FeIrBr<sub>6</sub> (space group P-31c) was studied in r2SCAN+U+rVV10, where its K<sub>0</sub> equals 22 GPa.
Within DFT (PBEsol), Ho<sub>2</sub>Cu<sub>4</sub>GaSi<sub>3</sub> (space group P4mm) is found to have a lowest principal resistivity ρ<sub>min</sub> at room temperature (phonon scattering only) of 10.20 micro-ohm cm, a ρ<sub>max</sub>/ρ<sub>min</sub> over crystal directions of 1.07, a resistivity due to phonon scattering at 77 K, calculated with Ziman's formula of 1.62 micro-ohm cm, a temperature coefficient of the phonon-limited resistivity at room temperature of 0.373 % per K, an electron mean free time in the Drude model at room temperature of 17.8 fs and a PBEsol plasma energy of 5.08 eV.
Within r2SCAN meta-GGA, the (211) surface of Pd3Bi2S2 (space group I213) is found to have a surface energy per unit area of 0.69 J/m^2.
Within r2SCAN meta-GGA, Ti8Rh7Al15 (space group Imm2) is found to have a spectral width of the hyperbolic region of 0.00 eV, a C*<sub>ab</sub> of 3, a CIE 1976 lightness (L*) of 74, a CIE a* of 3, a b* component in CIE L*a*b* color space of 0.0 and a minimum plasma energy over polarizations of 1.32 eV.
Within r2SCAN meta-GGA, the (0001) surface of GeCl (space group R-3m) is found to have a surface energy per unit area of 0.02 J/m^2.
Rb2Na3InO4 (space group Pnnm) was studied in the Bethe-Salpeter equation for an X-ray absorption spectrum (on r2SCAN's bands), where its BSE absorption cross-section at the first O K-edge peak equals 0.91 Mb.
ScMg2Rh3 (space group P4/mmm) was studied in r2SCAN meta-GGA, where its K<sub>0</sub> equals 134 GPa.
When SrTa2O6 (Pnma) is measured, the volume is 13.12 Å³/atom (diffraction). Within HSE06 hybrid DFT, SrTa2O6 (space group Pnma) is found to have a volume per atom of 13.2 Å³ per atom.
Hg2Cd3SeS4 (space group I-4m2) was studied in r2SCAN+rVV10, where its ΔH<sub>f</sub> equals -0.55 eV atom⁻¹.
Li<sub>2</sub>ZrN<sub>2</sub> (space group P-3m1) was studied in HSE06 hybrid DFT, where its magnetic moment equals 0.00 Bohr magnetons per atom.
A (010) slab of Sr<sub>2</sub>SiS<sub>4</sub> (space group P2<sub>1</sub>/m) was studied in r2SCAN+rVV10, where its surface energy per unit area equals 0.50 J/m^2.
Within r2SCAN+rVV10, Cd<sub>4</sub>SiSe<sub>6</sub> (space group Cc) is found to have a ΔH<sub>f</sub> of -0.68 eV atom⁻¹.
Within r2SCAN meta-GGA, a (210) slab of UNi<sub>4</sub>Pt (space group F-43m) is found to have a surface energy per unit area of 2.33 J/m^2.
NaLaScSbO6 (space group Pc) was studied in r2SCAN meta-GGA, where its ρ<sub>calc</sub> equals 5.60 g/cm³, its ΔE vs. competing phases equals 5 meV per atom and its atomization energy per atom equals 5.67 eV atom⁻¹.
Experimentally, Cu2InGaTe4 (alloy, I-42d) has a band gap of 1.27 eV (film, optical absorption). Cu<sub>2</sub>InGaTe<sub>4</sub> (space group I-4) was studied in r2SCAN meta-GGA, where its computed E<sub>g</sub> equals 0.59 eV.
Within r2SCAN+U, the (010) surface of MnGeO3 (space group C2/c) is found to have a surface energy per unit area of 0.80 J/m^2.
Within r2SCAN meta-GGA, 1T-IrTe<sub>2</sub> is found to have a current spin polarisation (positive for majority spin) of 0.00 %, a minimum directional plasma frequency of 4.18 eV, a maximum directional plasma frequency ω<sub>p</sub>,max of 5.62 eV, a bulk resistivity times mean free path, ρ<sub>0λ</sub> of 13.0 10⁻¹⁶ Ω m², a product of bulk resistivity and mean free path along the most favourable axis of 11.1 10⁻¹⁶ Ω m² and a product of bulk resistivity and mean free path along the least favourable axis of 19.4 10⁻¹⁶ Ω m².
Within r2SCAN meta-GGA, Sc<sub>3</sub>SnN<sub>2</sub> (space group P6<sub>3</sub>/mmc) is found to have a magnetic moment of 0.00 Bohr magnetons per atom.
Within r2SCAN+rVV10, CaLa2Te4 (space group I-42d) is found to have a κ<sub>L</sub> along a at room temperature (BTE, r2SCAN) of 0.98 W/(m·K), a lattice thermal cond. κ<sub>latt</sub> ∥ b (T = 300 K, r2SCAN, Boltzmann eq.) of 0.98 W/(m·K), a κ<sub>L</sub> along c at room temperature (r2SCAN-BTE) of 1.00 W/(m·K), a Λ<sub>50</sub> at room temperature (phonon BTE, r2SCAN) of 9.1 nm, a direction-averaged phonon thermal conductivity of the isotopically pure crystal at room temperature from the Boltzmann transport equation with r2SCAN of 0.99 W/(m·K) and a four-phonon contribution to the total scattering rate of heat-carrying phonons at room temperature (BTE, r2SCAN) of 12.8 %.
Within r2SCAN meta-GGA, Cs<sub>2</sub>ZrSe<sub>3</sub> (space group Cmcm) is found to have a ΔH<sub>f</sub> of -1.64 eV atom⁻¹.
ZnHfN2 (space group P3m1) was studied in r2SCAN, from the elastic constants, where its polycrystalline longitudinal sound velocity equals 5.89 km/s, its v<sub>t</sub> (polycrystal) equals 3.16 km/s and its Debye temperature θ<sub>D</sub> calculated from elastic constants equals 452 K.
TiV<sub>2</sub>O<sub>4</sub> (space group P-1) was studied in r2SCAN+U, where its K<sub>0</sub> equals 166 GPa.
Within HSE06+D3, AgCuCdSiTe4 (space group I-4) is found to have a magnetic moment of 0.00 Bohr magnetons per atom.
In the lab, CdGa2S4 (I-4) shows a refractive index of 2.3 (single crystal, at 500 nm, in the basal plane). Within r2SCAN, of the electrons alone, at long wavelengths, defect chalcopyrite CdGa<sub>2</sub>S<sub>4</sub> is found to have a refractive index anisotropy (Δn) of 0.005 and an optical index n of 2.316.